DFT results

With DFT (PBE), we obtain for Al4CuMgO8 (space group F-43m) (remark: doubtful) a density of states within about 0.4 eV of the Fermi level of 0.238 states/eV per atom and a spin polarisation near the Fermi level of -79.86 %. Calculations on LiInV2O7 (space group C2) with PBE+U yield a formation energy of -2.31 eV/atom. Calculations on As4K4NiPd (space group C2/m) with PET-OMat-S (machine-learned potential) yield a formation energy of -0.44 eV/atom. With PBE+D3, we obtain for BeCl2 (space group Ibam) (on the lattice of BeBr2) a hole mass (harmonic mean over directions) of 3.604 m_e. With r²SCAN+D3(BJ), we obtain for W2Sn2S5Te3 (space group P3m1) (-0.5% biaxial strain in the (0001) plane) a strain normal to the (0001) plane of 0.212 %. With DFT (PBEsol), we obtain for BaSnP2O8 (space group C2/m) (+2.4% uniaxial strain along [001]) an energy relative to the unstrained cell of 2.645 meV/atom and a uniaxial stress, positive in tension of 2.500 GPa. Calculations on Pb2ZnTe3 (space group I-4m2) with rev-vdW-DF2 yield a calculated band gap of 0.29 eV. Calculations on ordered MnSe0.5Te0.5 (space group P-6m2) (+0.8% (0001) biaxial strain) with DFT (PBE) yield a lattice constant a of 3.952 Å, a lattice constant c of 6.300 Å, a density of 6.168 g/cm³, a mean distance to the nearest neighbour of 2.743 Å, a shortest distance from Mn to its first shell of neighbours of 2.712 Å and a longest distance from Mn to its first shell of neighbours of 2.932 Å. With DFT (PBE), we obtain for CGe2Si7 (space group R3m) a calculated band gap of 0.00 eV. Calculations on BiNiO3 (space group R3c) (+1% (0001) biaxial strain, out-of-plane dimension fixed) with DFT (LDA) yield a calculated band gap of 0.00 eV. Experiment gives unstrained BiNiO3 (triclinic distorted perovskite, P-1) a band gap of 1.1 eV (powder, soft X-ray emission and absorption). With DFT (r2SCAN), we obtain for 4H-Ag (+1.2% (0001) biaxial strain) a calculated band gap of 0.00 eV. As measured, unstrained Ag (Fm-3m) has a band gap of 0 eV (a metal, no gap). With vdW-DF-cx, we obtain for NbS3SeW (space group P3m1) a density of states at the Fermi level of 0.450 states/eV per atom. Calculations on wurtzite GaSb (shear strain of +1.12% between the [1-100] and [11-20] directions) with DFT (PBEsol) (remark: without LO-TO splitting) yield a highest zone-center phonon frequency of 220 cm-1. When unstrained GaSb (zinc blende, F-43m) is measured, the highest zone-centre phonon is 225.6 cm⁻¹ (Raman scattering). With GW (G₀W₀@PBE), we obtain for wurtzite AlN (space group P63mc) a calculated band gap of 5.64 eV. Experimentally, AlN (P63mc) has a band gap of 6.2 eV (adamantine, 300 K). Calculations on ordered Ga1.5Al0.5O3 (space group Cm) (+1.6% strain along the [010] axis, no transverse cell relaxation) with DFT (PBE) yield a mean distance to the nearest neighbour of 1.884 Å, a shortest distance from O to its first shell of neighbours of 1.859 Å and a longest distance from O to its first shell of neighbours of 2.122 Å. With DFT (PBE), we obtain for Li5O5Ta (space group C2/m) (uniaxial [100] strain of -0.75%) an energy relative to the unstrained cell of 0.252 meV/atom and a uniaxial stress, positive in tension of -1.090 GPa. With DFT (PBEsol), we obtain for Cu2ClBr (space group Amm2) a volume of 17.1 Å³/atom. With EAM (force field), we obtain for CoFeNi (space group I4mm) an elastic constant C44 of 118.0 GPa and a Poisson's ratio (Hill average) of 0.370. As measured, CoFeNi (alloy, Fm-3m) has a Poisson's ratio of 0.34 (isotropic average from single-crystal sound velocities). Calculations on I2PbSbY (space group P-6m2) with optB88-vdW yield a mean electron effective mass of 0.29 m_e. Calculations on LaPd2Si3 (space group P6/mmm) with PET-OMat-S (machine-learned potential) yield a bulk modulus of 108 GPa. With r²SCAN+rVV10, we obtain for HfPdTe4 (space group P2/m) a volume of 28.4 Å³/atom. Calculations on B2 HfCo (space group Pm-3m) with DFT (r2SCAN) (remark: not the ground state) yield a density of states within about 0.2 eV of the Fermi level of 0.390 states/eV per atom, a mean Fermi velocity of 5.718 10⁵ m/s, a spin polarisation near the Fermi level of 63.50 %, a shear modulus (Hill average) of 85.67 GPa, a Young's modulus (Hill average) of 216.7 GPa and an elastic constant C11 of 274.6 GPa. With DFT (PBE), we obtain for AuLiTe (space group Fddd) a formation energy of -0.52 eV/atom. With DFT (PBE), we obtain for CaI6LaNa (space group P312) a lattice constant a of 7.941 Å, a lattice constant c of 7.171 Å, a density of 4.085 g/cm³ and a mean distance to the nearest neighbour of 3.189 Å.